Computed values

At the DFT (PBEsol) level, orthorhombic ordered Si0.5Ge0.5 in Imm2, orthorhombic shows a calculated lowest direct band-gap energy E_dir of 1.000 eV.

According to DFT-LDA, a monoclinic Pb6S3SeTe2(110) slab in P2/m, monoclinic (d_slab = 3.8 Å) has a calculated lowest direct band-gap energy E_dir of 0.280 eV.

According to HSE06@PBE, thenardite (Na2SO4) in Fddd has a calculated lowest direct band-gap energy E_dir of 6.787 eV.

At the HSE03 level, a β-mercury sulfide(110) slab in F-43m, cubic (d_slab = 12.5 Å) shows a calculated lowest direct band-gap energy E_dir of 1.058 eV. As measured, HgS (F-43m) has an optical gap of 0.54 eV (film, absorption edge from transmission and reflection).

At the HSE06@PBE level, a trigonal lutetium fluoride(10-10) slab in P-3m1, trigonal (d_slab = 13.4 Å) shows a calculated lowest direct band-gap energy E_dir of 9.706 eV.

According to DFT (PBE), a hexagonal lanthanum oxide(0001) slab (d_slab = 6.0 Å) has a calculated lowest direct band-gap energy E_dir of 4.003 eV. When La2O3 (C-form, Ia-3) is measured, the optical gap is 5.6 eV (film, onset of strong absorption, UV absorption edge).

According to LAK, a zincblende gallium arsenide(110) slab (d_slab = 6.0 Å) has a calculated lowest direct band-gap energy E_dir of 1.276 eV. Experiment gives bulk GaAs (sphalerite, F-43m) a band gap of 1.43 eV (at Γ).

According to HSE06@PBE, a sheet of γ-GaSe in R3m (4 layers) has a calculated lowest direct band-gap energy E_dir of 1.788 eV. When GaSe (R3m) is measured, the band gap is 3.5 eV (film, doped, 1 layer, 77 K, Scanning tunnelling spectroscopy).

At the DFT (PBEsol) level, an orthorhombic GeSc2Se2Te2(100) slab in Imm2, orthorhombic (d_slab = 8.4 Å) shows a calculated lowest direct band-gap energy E_dir of 0.553 eV.

At the DFT (r2SCAN) level, orthorhombic ordered CdSe0.5Te0.5 in Pmn21, orthorhombic shows a calculated lowest direct band-gap energy E_dir of 0.823 eV.

At the r²SCAN+D3(BJ) level, a nanosheet of monoclinic ordered Hf0.8Zr0.2Se2 in C2/m, monoclinic (2 layers thick) shows a calculated lowest direct band-gap energy E_dir of 0.872 eV.

At the HSE06@PBE level, orthorhombic MgCdHgTe3 in Imm2, orthorhombic shows a calculated lowest direct band-gap energy E_dir of 1.321 eV.

According to HSE06@PBE, the (100) surface of BaTa2O6 in Pbam (9.1 Å film) has a calculated lowest direct band-gap energy E_dir of 5.316 eV. As measured, bulk BaTa2O6 (tetragonal, P4/mbm) has a band gap of 3.8 eV.

At the PBE+U level, a rutile titanium dioxide(100) slab (d_slab = 4.6 Å) shows a calculated lowest direct band-gap energy E_dir of 3.631 eV. Measurements on bulk TiO2 (rutile, P42/mnm) find a smallest direct gap of 3.2 eV.

According to r²SCAN+rVV10, a nanosheet of orthorhombic boron phosphide in Fmm2, orthorhombic (1-layer-thick film) has a calculated lowest direct band-gap energy E_dir of 1.107 eV. Experiment gives BP (F-43m) a smallest direct gap of 4.25 eV (film, photo- and electroreflectance).

According to PBE0@PBE, a nanosheet of hexagonal boron nitride in P-6m2, hexagonal (3 layers thick) has a calculated lowest direct band-gap energy E_dir of 6.670 eV. Measurements on BN (hexagonal (h-BN), P63/mmc) find a smallest direct gap of 6.4 eV (film, 300 K, photocurrent spectroscopy).

At the DFT-LDA level, an orthorhombic CsNC(010) slab in Amm2, orthorhombic (d_slab = 14.4 Å) shows a calculated lowest direct band-gap energy E_dir of 4.561 eV.

At the DFT (PBEsol) level, a tetragonal zirconium germanate(100) slab in I-4m2, tetragonal (d_slab = 7.6 Å) shows a calculated lowest direct band-gap energy E_dir of 3.032 eV.

At the HSE06@PBE level, a monoclinic InGa2N3(010) slab in Cm, monoclinic (d_slab = 15.0 Å) shows a calculated lowest direct band-gap energy E_dir of 1.662 eV.

At the DFT-LDA level, a sheet of beta-GaS in P63/mmc (4 layers) shows a calculated lowest direct band-gap energy E_dir of 1.745 eV. When bulk GaS (P63/mmc) is measured, the smallest direct gap is 2.92 eV (modulated reflectance at room temperature).

At the HSE06@PBE level, the (100) surface of HfO2 in P42/nmc (9.0 Å film) shows a calculated lowest direct band-gap energy E_dir of 4.911 eV. In experiments on bulk HfO2 (phase not stated), the smallest direct gap is 5.9 eV.

According to HSE06@PBE, orthorhombic tantalum pentoxide in Pmmn, orthorhombic has a calculated lowest direct band-gap energy E_dir of 4.679 eV. When Ta2O5 (Amm2) is measured, the band gap is 4.0 eV (powder, diffuse reflectance).

According to LDA (VWN), a nanosheet of trigonal MoSSe in P-3m1, trigonal (4 layers thick) has a calculated lowest direct band-gap energy E_dir of 1.612 eV.

At the rev-vdW-DF2 level, monoclinic W2MoS6 in Cm, monoclinic shows a calculated lowest direct band-gap energy E_dir of 1.508 eV.